Simulation summary

Calculations on Pd2 Si2 Zr1 [I4/mmm] with r2SCAN yield a calculated bandgap of 0.00 eV.
With rVV10, we obtain for a two-dimensional (2D) nanosheet of Mo1 Te4 V1 [Cm] (3-layer) a calculated bandgap of 0.00 eV.
With HSE03, we obtain for a sheet of ZrTiS2Se2 a calculated bandgap of 0.36 eV.
Calculations on Sb2 Se1 Te2 [Cm] with r²SCAN+rVV10 yield a calculated bandgap of 0.19 eV. In experiments on Sb2 Se1 Te2 (R-3m), the band gap is 0.34 eV (296 K, optical transmission).
With HSE06, we obtain for Bi1 Br6 Cs1 Sr1(11-20) surface [P312] (thickness t = 7.6 Å) a calculated bandgap of 4.35 eV.
Calculations on the (11-20) surface of Y4SeS2 [R-3m] (5.8 Å film) with PBEsol yield a calculated bandgap of 0.00 eV.
With HSE06, we obtain for Ga4 La1 Rh1 Si2 [P4/mmm] a calculated bandgap of 0.00 eV.
Calculations on Cd1 O3 Zn2(100) surface [I-4m2] (thickness t = 8.3 Å) with HSE06 yield a calculated bandgap of 2.06 eV.
Calculations on Hf1 S2 Se2 Ti1 [P2/m] with HSE06+D3(BJ) yield a calculated bandgap of 0.69 eV.
With DD-r²SCANH, we obtain for F4 In1 K3 [R3m] a calculated bandgap of 5.52 eV.
With BEEF-vdW, we obtain for the (010) surface of Sc2Te3 [Immm] (14.4 Å film) a calculated bandgap of 0.52 eV.
Calculations on tungsten diboride(11-20) surface [R-3m] (thickness t = 9.0 Å) with PBEsol yield a calculated bandgap of 0.00 eV. In experiments on bulk WB2 (P63/mmc), the band gap is 0 eV (metallic, no gap).
With mBEEF, we obtain for Cu2 Sb1 Te3(010) surface [Cc] (thickness t = 22.0 Å) a calculated bandgap of 0.00 eV.
Calculations on a (010)-oriented slab of O5 Sr2 Zn3 (~8 Å thick, indexed on the ordered crystal's axes, outermost Zn replaced by Hg) with HSE06 yield a calculated bandgap of 1.94 eV.
With evGW0@r²SCAN, we obtain for Al2 Br3 P3 Si2 [P31m] a calculated bandgap of 3.33 eV.
With SG4, we obtain for a (11-20)-oriented surface of barium hexafluoronickelate(IV) [R-3m] (thickness t = 7.3 Å) a calculated bandgap of 1.53 eV.
With HSE06, we obtain for Al1 Cu1 Rh1 Sc1(110) surface [F-43m] (thickness t = 10.9 Å) a calculated bandgap of 0.00 eV.
Calculations on I2 O1 Ta1 [C2/m] with HISS yield a calculated bandgap of 2.09 eV.
With PBEsol, we obtain for Mo4 Nb1 W2(110) surface [Fmmm] (thickness t = 6.4 Å) a calculated bandgap of 0.00 eV.
With HSE06, we obtain for Au1 Bi1 In1(10-10) surface [P6_3mc] (thickness t = 7.8 Å) a calculated bandgap of 0.00 eV.
With r2SCAN, we obtain for Al4 As1 Ga1 P4(010) surface [Imm2] (thickness t = 9.7 Å) a calculated bandgap of 1.17 eV.
Calculations on Co1 Ga1 Li1 Ta1(110) surface [F-43m] (thickness t = 10.3 Å) with r2SCAN yield a calculated bandgap of 0.00 eV.
Calculations on ordered In0.5Ga0.5F3(11-20) surface [R-3] (thickness t = 5.2 Å) with HISS yield a calculated bandgap of 7.28 eV.
With HSE06, we obtain for a (001)-oriented slab of B1 Rh2 (thickness ≈ 8 Å, Ru substituted for the outermost Rh) a calculated bandgap of 0.00 eV.
With HSE06+D3, we obtain for S4 Sn1 Te1 [P2/m] a calculated bandgap of 1.32 eV.
With HSE03, we obtain for Ag2 Cu1 In4 [C2/m] a calculated bandgap of 0.00 eV.
Calculations on CuAu3Li16 [I4/m] with r²SCAN+SOC yield a calculated bandgap of 0.00 eV.
With HSE06, we obtain for Ca2 Mg3 O6 Sr1 [C2/m] a calculated bandgap of 5.47 eV.
Calculations on Cu5 Ta1(101) surface [P4/mmm] (thickness t = 10.5 Å) with OFR2 yield a calculated bandgap of 0.00 eV.
Calculations on a (110) film of TiRu2Si (about 15 Å thick, with Pb for the outermost Si) with HSE06 yield a calculated bandgap of 0.00 eV.
With PBEsol, we obtain for the (11-20) surface of SnZrBr6 [R-3] (10.2 Å film) a calculated bandgap of 1.95 eV.
Calculations on Pt1 Rh3 [P4/mmm] with TASK yield a calculated bandgap of 0.00 eV.